Calculated properties

| Formula | Space group | System | experiment | Theory | Remark | Result |
|---|---|---|---|---|---|---|
| KSe | Immm | - | - | PBEsol | - | calculated density 2.787 g cm⁻³; mean NN distance 2.853 Å; a-axis length 4.954 Å; c lattice constant 8.967 Å; average K-site bond length (5 nearest neighbors) 3.304 Å |
| AlPS4 | I-4 | (001) in-plane biaxial strain of -3% | unstrained AlPS4 (P222): volume = 23.99 Å³/atom (diffraction) | PBEsol | - | average volume per atom 21 Å3/atom |
| Ag3Na3Sb2 | R-3m | uniaxially strained by +2% along [0001] | - | PBEsol | - | lowest optical phonon frequency at Γ (imaginary shown as negative) 41.84 1/cm |
| ZrRu2Ge | Fm-3m | - | - | r²SCAN | without LO-TO splitting | highest phonon wavenumber at q = 0 (without LO–TO splitting) 226 1/cm |
| SrZnP | C2/m | on the lattice of CaZnP | - | PBEsol | without LO-TO splitting | highest phonon wavenumber at q = 0 (without LO–TO splitting) 318 1/cm |
| CsRbS | P4_2/mmc | - | - | PBEsol | - | Debye temperature from elastic constants 133.6 K |
| As3C2PV4 | Pm | - | - | r2SCAN+D3(BJ) | doubtful: the cell and its end members may not have kept one structure | mixing enthalpy with respect to R-3m V2CAs2 and R-3m V2CP2 38.19 meV atom⁻¹ |
| AuLaO | P4/nmm | - | - | r²SCAN | - | a-axis length 4.047 Å; c lattice constant 7.552 Å; calculated density 9.450 g cm⁻³; mean NN distance 2.629 Å |
| Mg2O4Ti | P-3m1 | - | Mg2O4Ti (Fd-3m): formation enthalpy = -2164 kJ/mol (298 K) | BEEF-vdW | - | formation energy from the elements -2.9 eV atom⁻¹ |
| white P | P-1 | at 1 GPa | - | r2SCAN+D3(BJ) | - | lowest optical phonon frequency at Γ (imaginary shown as negative) 25.80 1/cm |
| L12 PdCu3 | Pm-3m | - | - | HSE03 | doubtful | Fermi velocity averaged over the Fermi surface 8.283 10⁵ m/s |
| rutile GeO2 | P4_2/mnm | uniaxially strained by +1% along [001] | - | r²SCAN | - | mean transverse normal strain -0.335 % |
| InLiSeSnTe3 | P1 | - | - | PBE0-1/3 | - | average volume per atom 33 Å3/atom |
| Cl6InMgTl | P312 | - | - | PBEsol | - | formation energy from the elements -1.4 eV atom⁻¹ |
| F6NiPt | R-3 | - | volume = 12.00 Å³/atom (diffraction) | HSE06 | - | average volume per atom 13 Å3/atom |
| PdSrZn2 | R3m | - | - | PBEsol | - | average DOS within approximately ±0.2 eV of the Fermi level 0.469 states/eV per atom; Fermi velocity averaged over the Fermi surface 6.688 10⁵ m/s; Hill-averaged shear modulus G_H 22.52 GPa; Hill Young's modulus E_H 59.40 GPa; elastic stiffness coefficient c11 122.3 GPa; elastic stiffness coefficient c12 62.85 GPa |
| Y2ZnPd3 | R-3m | - | - | HISS | - | lowest optical phonon frequency at Γ (imaginary shown as negative) 56.86 1/cm |
| AuAlTe2 | I-42d | - | - | SOGGA | - | Hill-averaged shear modulus G_H 19.51 GPa; Hill Young's modulus E_H 52.73 GPa; elastic stiffness coefficient c11 76.12 GPa; elastic stiffness coefficient c12 50.62 GPa; elastic stiffness coefficient c13 51.25 GPa |
| beta-cristobalite O2Si | I-42d | (110) in-plane biaxial strain of +1.5% | unstrained O2Si (P3221): volume = 12.54 Å³/atom (diffraction) | non-SCC DFTB (tight binding) | - | average volume per atom 14 Å3/atom |
| β-Ga2O3 | C2/m | +2.4% biaxial (100) strain at constant perpendicular cell length | unstrained Ga2O3 (β, monoclinic, C2/m): static permittivity = 10 | r²SCAN | - | static dielectric constant ε_0 12 |
| Cd4SSe2Te | R3m | (10-10) in-plane biaxial strain of -2% | - | r²SCAN | - | theoretical direct band gap 0.381 eV |
| O6OsRb2Sr | Fm-3m | keeping the K2SrOsO6 lattice | - | HSE06 | - | theoretical direct band gap 2.142 eV |
| CuAg3 | Pm-3m | - | - | rMS-RPBEl | doubtful | Fermi velocity averaged over the Fermi surface 9.892 10⁵ m/s |
| CsF3O3Rb2W | R3 | - | - | PBEsol | - | elastic stiffness coefficient c44 16.96 GPa; highest Γ-point phonon frequency of the simulation cell 897.9 1/cm; mixing enthalpy with respect to R3 Rb3WO3F3 and R3 Cs3WO3F3 -7.420 meV atom⁻¹; Poisson's ratio (Voigt–Reuss–Hill average) 0.322; isotropic aggregate V_P 3.203 km s⁻¹; transverse sound velocity v_t of the polycrystalline aggregate 1.641 km s⁻¹ |